First-principles data

Calculations on a sheet of CdAs2SnS6 with HSE06 yield an IP of 6.16 eV.

With rev-vdW-DF2, we obtain for Sr2Pd2In (space group C2/c) (remark: doubtful: it includes the strain energy of another functional's geometry) a formation energy from the elements of -0.63 eV per atom.

With PBEsol, we obtain for Fe2Nb (space group P6_3/mmc) (in the unit cell of Fe2Mo) (remark: doubtful: the average over energy may be far from the value at the Fermi level itself, and can even change the other way) a DOS spin polarization near EF of 0.78 %.

With B3LYP, we obtain for wurtzite InN (space group P6_3mc) a calculated smallest direct gap of 0.973 eV. When InN (P63mc) is measured, the band gap is 0.7 eV (photoluminescence).

With rev-vdW-DF2, we obtain for WCrO6 (space group P2_1/m) (+3% isotropic strain within the (001) plane) a hole effective mass mh* harmonically averaged over directions of 1.961 m0, an energy relative to the unstrained structure of 11.29 meV per atom and a mean in-plane stress σ∥ (positive = tensile) of 4.842 GPa.

With r²SCAN, we obtain for Sr2SeSO2 (space group R3m) a hole effective mass mh* harmonically averaged over directions of 0.972 m0.

Calculations on Ti3Nb3Al2C4 (space group P3m1) (uniaxial strain ε = -1% along [11-20]) with PBEsol yield a cell volume per atom of 12.7 Å3/atom.

With LDA, we obtain for HfSiC2 (space group P6_3mc) a hole effective mass mh* harmonically averaged over directions of 1.098 m0.

With HSE06, we obtain for Sr4AlGa3Si4H4 (space group P3m1) a calculated energy band gap of 0.80 eV.

Calculations on LuScO3 (space group P3m1) (in the unit cell of LaScO3) with PBE yield a calculated energy band gap of 3.25 eV.

Calculations on Zn3SeTe2 (space group P3m1) with PBEsol yield a calculated smallest direct gap of 0.460 eV.

With PET-OMat-S (machine-learned potential), we obtain for B20 MnSi (space group P2_13) (-1% isotropic strain within the (001) plane) a cell volume per atom of 11.4 Å3/atom. Experiment gives unstrained MnSi (P213) a volume of 11.82 Å³/atom (diffraction).

With PBEsol, we obtain for PtNi3SiGe3 (space group Pm) a cell volume per atom of 13.6 Å3/atom.

Calculations on ordered W0.5Mo0.5O3 (space group Amm2) (+1.2% shear deformation between [100] and [010]) with PBEsol (remark: doubtful) yield a mean NN distance of 1.796 angstrom, a shortest W–neighbor distance in the first coordination shell of 1.793 angstrom and a distance from W to its farthest first-shell neighbor of 2.101 angstrom.

With PBE+D3(BJ), we obtain for Mo3TaS6Se2 (space group P3m1) a formation energy from the elements of -0.97 eV per atom.

Calculations on Pb3S2Se (space group P31m) with LDA yield a hole effective mass mh* harmonically averaged over directions of 0.209 m0.